We ran r²SCAN on La₈Sc₂Sb₂SeS₃ (space group C2/m) (on the lattice of La8Al2Sb2SeS3) and found that its average distance from each atom to its closest neighbor is 3.042 Å and its mean Sc-site bond distance (CN = 6) is 3.251 Å.
We ran SOGGA on C₁₆H₄₈Ge₄In₂P₂ (space group P-1) (remark: doubtful: it includes the strain energy of another functional's geometry) and found that its formation energy from the elements is -0.13 eV atom⁻¹.
When CoSe₂ (space group C2/m) is calculated with PET-MAD-S 1.6 (machine-learned potential), the V/N is 17.2 Å3/atom. Experiment gives CoSe2 (Pa-3) a volume of 16.76 Å³/atom (diffraction).
We ran r²SCAN on Mg₂MoO₅ (space group Cmcm) (at 15 GPa) and found that its electron band mass is 1.25 m₀.